Calculated properties

PET-MAD-S 1.6+D3(BJ) (machine-learned potential) predicts that indium gallium antimonide (InGa2Sb3) [I-4m2, no. 119] has a minimum optical phonon frequency ω_min at the Γ point (imaginary modes negative) of 46.81 cm-1, an orientation-averaged phonon thermal conductivity at 300 K of 14.57 W/(m·K), a phonon thermal conductivity perpendicular to the c-axis at 300 K of 16.21 W/(m·K) and a directionally averaged lattice thermal conductivity at 300 K without isotope scattering of 14.73 W/(m·K). PBEsol gives gallium aluminum nitride (Ga2Al3N5) [Imm2, no. 44] a static relative permittivity of 9.2. OFR2 gives A15 V3Au [Pm-3n, no. 223] (+2.4% biaxial strain in the (001) plane, other dimensions held) a calculated band gap of 0.00 eV. Experimentally, unstrained V3Au (A15, Pm-3n) has a band gap of 0 eV (a metal, no gap). PBEsol predicts that SnGe5Si2 [Cmm2] has a ΔH_f of 0.05 eV per atom. PET-OMat-S (machine-learned potential) gives TiIrPtFe [Pmmm] (remark: without LO-TO splitting) a maximum zone-center phonon frequency (no LO-TO splitting) of 232 cm-1. r²SCAN gives BeZn2HgTe4 [P-42m] a hole effective mass (harmonic mean over directions) of 0.211 m_e. LDA (VWN) predicts that hexagonal boron nitride has a calculated direct band gap of 4.419 eV. As measured, BN (hexagonal (layered), P63/mmc) has a smallest direct gap of 6.42 eV (film, 300 K, photocurrent excitation spectroscopy). HSE06 gives tin lead silicide (SnPbSi6) [P-42m, no. 111] a calculated direct band gap of 0.336 eV and a hole effective mass (harmonic mean over directions) of 0.149 m_e.